Calculated properties

According to HSE06, Cd3TeS2 in Fdd2, No. 43 has a theoretical minimum vertical gap between the valence and conduction bands of 1.67 eV.
According to r²SCAN, a neutral N vacancy in Zn2VN3 in Cmc21 has a total magnetic moment difference (cell with one vacancy minus perfect cell) of 1 Bohr magnetons.
According to r2SCAN+rVV10, Ag3Sb4Te8 in C2/m, No. 12 has a calculated density of 6.97 g cm⁻³, a ΔE vs. competing phases of 45 meV per atom, a cohesive energy (E_coh) of 2.78 eV per atom and a density of states at the Fermi level of 0.45 per eV per atom.
According to r²SCAN, the (11-21) facet of Tb-Ni-Cu compound TbNi3Cu2 in P6/mmm, No. 191 (no spin) has a workfunction of 4.20 eV.
According to r²SCAN, the Ni-Au compound NiAu in P4/nmm, No. 129 has a calculated density of 15.06 g cm⁻³, a ΔE vs. competing phases of 87 meV per atom, a cohesive energy (E_coh) of 3.95 eV per atom and a density of states at the Fermi level of 0.67 per eV per atom.
According to r2SCAN, against HSE06's band edges, the S interstitial in La2O2(O2) in C2/m, No. 12 has a donor level below the CBM of 3.59 eV, an E_A − E_V of 3.24 eV and a deepest defect energy level (above the VBM or below the CBM, whichever is closer) of 2.04 eV.
At the r²SCAN level, Hf3Nb2Al3 in P63/mcm shows a bulk modulus B_0 of 134 GPa.
According to r2SCAN+rVV10, InSn2Ge4Te8 in P-1, No. 2 has a bulk modulus B_0 of 26 GPa.
According to the study of doping limits (r2SCAN, against HSE06's band edges), ZnWN2 in P63/mmc has an n-type doping limit below the conduction band minimum of 1.20 eV, a p-type doping limit above the VBM of -1.06 eV and a larger of the n-type and p-type doping limits of 1.20 eV.
According to vdW-DF-cx, a (0001)-oriented hexagonal Sb2Te surface has an E_surf of 0.27 J/m^2.
According to r²SCAN, the Ti-V-W compound TiV8W3 in P3m1, No. 156 has a calculated density of 9.82 g cm⁻³, a ΔE vs. competing phases of 7 meV per atom, a cohesive energy (E_coh) of 5.54 eV per atom and a density of states at the Fermi level of 0.53 per eV per atom.
According to r²SCAN, the (010) surface of Lu2PdO4 in Cmce has an E_surf of 1.58 J/m^2.
At the r²SCAN level, a (160)-oriented AlSiCN surface in Pmc2_1, No. 26 shows an E_surf of 2.60 J/m^2.
According to r²SCAN, the (21-31) facet of Sc6VO12 (scandium vanadium oxide) in R-3, No. 148 has an E_vac − E_VBM of 6.47 eV.
According to HSE06, K2(BF4)F2 in Cm, No. 8 has a theoretical minimum vertical gap between the valence and conduction bands of 4.69 eV.
At the r2SCAN+rVV10 level, the (10-1) surface of MgSi2B2O8 in P-1 shows an E_surf of 0.50 J/m^2.
At the an optimally tuned hybrid (PBE-based) level, sulvanite-type Cu3VTe4 shows a tuned short-range exact-exchange admixture of 14.7 % and a position variance ⟨r²⟩ − ⟨r⟩² of the tuning Wannier function of 3.26 Å².
At the r²SCAN level, InSn2Te3 (indium tin telluride) in P-3m1, No. 164 shows a calculated density of 6.46 g cm⁻³, a ΔE vs. competing phases of 44 meV per atom, a cohesive energy (E_coh) of 2.91 eV per atom and a density of states at the Fermi level of 0.36 per eV per atom.
At the r²SCAN level, the (100) facet of Sc-Pd-Al compound Sc6Pd7Al16 in Fm-3m, No. 225 shows an E_surf of 1.56 J/m^2.
When Sr3MgSi2O8 (monoclinic P21/a, P21/c) is measured, the band gap is 5.96 eV (powder, diffuse reflectance spectroscopy). According to DD-r2SCANH with spin-orbit coupling, Sr3MgSi2O8 in C2/c, No. 15 has a theoretical E_gap of 8.45 eV.
According to PBEsol, antiperovskite Sc3AlC in Pm-3m, No. 221 has a theoretical E_gap of 0.00 eV.
According to r²SCAN, the Sr-Ta-Rh compound SrTaRh2 in P4/mmm, No. 123 has a calculated density of 10.10 g cm⁻³, a ΔE vs. competing phases of 97 meV per atom, a cohesive energy (E_coh) of 5.54 eV per atom and a density of states at the Fermi level of 0.82 per eV per atom.
At the r²SCAN level, TmFe2B2 (thulium iron boride) in I4/mmm, No. 139 shows a ΔE_f of -0.41 eV per atom.
At the r²SCAN level, the Y-Pt-Sn compound YPtSn in P-62m, No. 189 shows a volume of 21.6 Å^3/atom.
According to r2SCAN+rVV10, a neutral vacant Te site in Tl2Pb2Te3 (thallium lead telluride) in C2/c, No. 15 has a total magnetic moment difference (cell with one vacancy minus perfect cell) of 0.00 Bohr magnetons.
According to the study of adsorption in HSE06 (starting from r2SCAN's structures), the (100) facet of PdSe (palladium selenide) in P4_2/m, No. 84 (slab: large) has an E_ads(S) from HSE06 of -0.10 eV.
At the a learned potential, on slabs that it relaxed and DFT didn't level, the Ti-Au-Al compound TiAuAl in P6_3/mmc, No. 194 shows a ⟨γ⟩_Wulff (MLIP-relaxed slabs, not DFT-relaxed) of 1.90 J/m^2, an area fraction of the dominant facet family in the Wulff shape (MLIP-relaxed slabs, no DFT relaxation) of 46.8 %, a Wulff shape flatness (MLIP-relaxed slabs, no DFT relaxation) of 1.21, an equilibrium crystal shape (ECS) elongation from MLFF-relaxed slabs without DFT relaxation of 1 and a Wulff shape sphericity (MLIP-relaxed slabs, no DFT relaxation) of 0.96.
At the HSE06 level, GaAlTeO6 in P4_2nm, No. 102 shows a theoretical minimum vertical gap between the valence and conduction bands of 3.80 eV.
At the the study of adsorption in HSE06 (starting from r2SCAN's structures) level, a (010)-oriented MgSiAsP surface in Cc, No. 9 (slab: large) shows a ΔE_ads(CO) at the HSE06 level of -0.44 eV.
According to r2SCAN+U with 3 eV on V, SrV4O9 (strontium vanadium oxide) in P4/n, No. 85 (face: (1 1 1), u: V 3) has an overpotential for the oxygen evolution reaction (OER) of 1.01 V, a ΔG(OH* → O*) of 1.06 eV and an OH adsorption free energy of 0.04 eV.
According to r2SCAN, against HSE06's band edges, Co on Si's site in BaSiO3 in R-3m has an E_A − E_V of 0.96 eV and a deepest defect energy level (above the VBM or below the CBM, whichever is closer) of 2.57 eV.
According to r2SCAN+rVV10, SnSb2Te4 in R-3m, No. 166 has an E_f(V_Te) at the surface of 1.68 eV.